DFT results

With PET-MAD-S 1.6+D3(BJ) (machine-learned potential), we obtain for rhombohedral Al4P3Sb [#160] (ε_[0001] = +2%, uniaxial) a total energy per atom referenced to zero strain of 3.449 meV per atom and an axial stress under uniaxial loading (tensile positive) of 2.553 GPa.

Experimentally, Li (P63/mmc) has a volume of 21.34 Å³/atom (78 K, diffraction). Calculations on hcp Li [P63/mmc] with r2SCAN+D3(BJ) yield a volume of 20.2 Å3/atom.

Calculations on tetragonal Tl2CrMnCl6 [#123] (-3% strain along the [100] axis, no transverse cell relaxation) with DFT (PBE) yield a N(E) within ~0.2 eV of E_F of 0.100 states/eV per atom, a highest spin moment of any atom of 4.325 μB, a total energy per atom referenced to zero strain of 5.936 meV per atom and an axial stress under uniaxial loading (tensile positive) of -2.255 GPa.

With PET-OMat-S+D3(BJ) (machine-learned potential), we obtain for trigonal WMoS2Te2 [#156] (under biaxial strain of +4.5% in the (0001) plane, other dimensions fixed) (remark: without LO-TO splitting) an ω_max(Γ) of 383 cm⁻¹.

Calculations on trigonal CoCuAl [#156] with DFT (PBEsol) yield a N(E) within ~0.2 eV of E_F of 0.876 states/eV per atom, an average v_F of 2.536 10⁵ m/s, a spin polarization near the Fermi level of -48.07 % and a highest spin moment of any atom of 1.015 μB.

Calculations on cubic spinel CdIn2O4 with PBE+D3(BJ) yield a calculated lowest direct band-gap energy E_dir of 0.962 eV.

With DFT (PBE), we obtain for trigonal Cu2InGaO4 [#164] a c33 of 368.4 GPa and a c44 of 23.16 GPa.

Calculations on tetragonal PbCaTi2O6 [#121] with PBE+U yield a calculated lowest direct band-gap energy E_dir of 2.278 eV.

Calculations on trigonal CSi3O8 [#156] with SevenNet-l3i5+D3(BJ) (machine-learned potential) yield a formation energy of -2.19 eV/atom.

Calculations on NaV2O5 [Pmmn] (started as Pmmn) with r2SCAN meta-GGA yield a highest spin moment of any atom of 0.581 μB and a ΔE (vs. Cmcm phase) of -39.99 meV per atom.

With PET-OMat-S (machine-learned potential), we obtain for tetragonal LaNi2Ge2 [#139] (at p = 8 GPa) a volume of 16.4 Å3/atom.

Calculations on monoclinic Ge2SiN4 [#11] (+0.8% equibiaxial strain in (001)) with DFT-LDA yield a m_e* of 0.35 m0.